When fcc iridium [Fm3̄m, No. 225] is calculated with DFT (LDA), the V/N is 13.8 Å^3/atom. As measured, Ir (Fm-3m) has a volume of 14.15 Å³/atom (diffraction).

When CuAl₅ [P4/mmm, No. 123] is calculated with DFT-PBEsol, the V/N is 15.1 Å^3/atom.

When argutite (germanium dioxide) (-1.5% biaxial strain in the (001) plane) is calculated with DFT-PBEsol, the V/N is 9.3 Å^3/atom. In the lab, unstrained GeO2 (P42/mnm) shows a volume of 9.20 Å³/atom (diffraction).

We ran DFT (LDA) on cubic boron arsenide and found that its V/N is 13.3 Å^3/atom. When it is measured, the volume is 13.63 Å³/atom (diffraction).